Within DFT-r2SCAN, BaCuSn3 [I4mm] is found to have a K0 of 53 GPa. Within r2SCAN+rVV10, scheelite-type AgTcO4 [I41/a] is found to have a K0 of 59 GPa. Within r2SCAN+rVV10, triclinic Al8In3RuSb12 [P1] is found to have a K0 of 55 GPa. Within DFT-r2SCAN, orthorhombic Bi2In4O9 [Pbam] is found to have a K0 of 75 GPa. Within DFT-r2SCAN, Rh6CuIn3Ga2 [Cmmm] is found to have a K0 of 186 GPa. pyrite-type PdSe2 was studied in DFT-r2SCAN, where its K0 equals 91 GPa. monoclinic FeGe was studied in DFT-r2SCAN, where its K0 equals 110 GPa. In the lab, FeGe (cubic B20, P213) shows a bulk modulus of 135 GPa (230 K, high-pressure synchrotron powder diffraction). Within r2SCAN+rVV10, PrSF [P4/nmm] is found to have a K0 of 109 GPa.